Calculated properties

| Formula | Symmetry | Method | Result | measured |
|---|---|---|---|---|
| MgIn2SnP4 | I-42m | r2SCAN+rVV10 | volume 25.1 Å³/atom | - |
| tetragonal Rb2VOF5 | I4mm | DFT-r2SCAN | volume 17.2 Å³/atom | - |
| triclinic Hg3Al2S2Br4 | P-1 | DFT-HSE06 | calculated least direct gap 3.00 eV | - |
| rhombohedral NaSbTe2 | R-3m | DFT-HSE06 | calculated least direct gap 1.51 eV; density 5.27 g/cm³; energy above competing phases 8 meV/atom | NaSbTe2 (alloy, Fm-3m): band gap = 0.47 eV; NaSbTe2 (cubic, Fm-3m): density = 5.24 g/cm³ (X-ray density, metastable, quenched) |